Within r2SCAN+rVV10, HgTaS2 [P-6m2] is found to have a volume of 21.4 Å^3/atom.
LiAlC [F4̄3m] was studied in r2SCAN+rVV10, where its volume equals 9.7 Å^3/atom.
Within r2SCAN, HfTaSi [Fmmm] is found to have a formation energy per atom of -0.70 eV per atom.
Within r2SCAN, rhombohedral lanthanum iron oxide [R3̄c] is found to have a max. atomic moment of 3.79 μB, a magnetization of 0.00 T and an energy of the lowest non-ferromagnetic order relative to the ferromagnetic state of -326 meV per magnetic atom. As measured, LaFeO3 (orthoferrite (perovskite), Pnma) has a saturation magnetisation of 0.00829 T (298 K, weak net moment of canted antiferromagnet). As measured, LaFeO3 (orthorhombic perovskite, Pnma) has an ordered moment of 4.6 μB (for Fe).
Within r2SCAN, LaMgCo₂Ni₂ [Imm2] is found to have a computed energy band gap of 0.00 eV.
Within HSE06, Cs₂TlSbCl₆ [C2/m] is found to have a computed energy band gap of 2.40 eV.
Within r2SCAN, Li₂AuO₂ [C2/m] is found to have a theoretical density of 7.09 g/cm3, an E_hull (compound itself excluded from the hull) of 61 meV per atom and a cohesion energy of 3.79 eV per atom.
Within PBE+U, MnV₂O₅ [P1̄] (remark: the magnetic order is undecided) is found to have a magnetization M of 0.88 μB/atom.
Within r2SCAN+rVV10, Cs₂SBr₆ [Fm3̄m] is found to have a theoretical density of 4.36 g/cm3, an E_hull (compound itself excluded from the hull) of -9 meV per atom and a cohesion energy of 2.49 eV per atom.
Within r2SCAN, LiOsO3 [P63] is found to have a magnetization M of 0.00 μB/atom.
Within r2SCAN+rVV10, GeI₃Cl [R3m] is found to have a theoretical density of 3.87 g/cm3, an E_hull (compound itself excluded from the hull) of 47 meV per atom and a cohesion energy of 2.41 eV per atom.
Within r2SCAN+U, CrV(PO₄)₂F₂ [P1̄] is found to have a volume of 11.7 Å^3/atom.